Compound; Space group; System; Method; Result; experiment
AlTiW; Fmm2, no. 42; -; PW91; calculated bandgap 0.00 eV; -
Ga4PAs3; I-42m; on the lattice of In4PAs3; PBE+D3(BJ); calculated bandgap 0.00 eV; Ga4PAs3 (alloy, F-43m): band gap 1.72 eV (film, photoluminescence)
anticotunnite dirubidium sulfide; -; -; HSE06@PBE; calculated bandgap 3.11 eV; -
As6GdIrPt3; C2/c, no. 15; -; PBE+U; total magnetic moment per atom 0.64 μ_B/atom; -
monoclinic HfO2; P21/c; -1% biaxial strain in the (001) plane; PET-OMat-S (machine-learned potential); volume 11.5 Å^3/atom; unstrained HfO2 (P21/c): volume 11.53 Å³/atom (diffraction)
δ-tungsten mononitride; P-6m2, no. 187; +3.6% uniaxial strain along [1-100], other dimensions held; DFT-PBEsol; "density of electronic states g(E) within roughly 0.2 eV on either side of the Fermi level 0.526 states/eV per atom; average Fermi velocity 6.874 10⁵ m/s; applied uniaxial stress (σ > 0 for tension) 21.84 GPa"; -
FMnN; Pmn21, no. 31; +2% uniaxial strain along [001], other dimensions held; DFT-PBEsol; calculated bandgap 0.00 eV; -
2H-metallic silver; -; -; BLYP; bulk modulus 78 GPa; Ag (Fm-3m): bulk modulus 101.2 GPa (single crystal, from literature single-crystal elastic constants)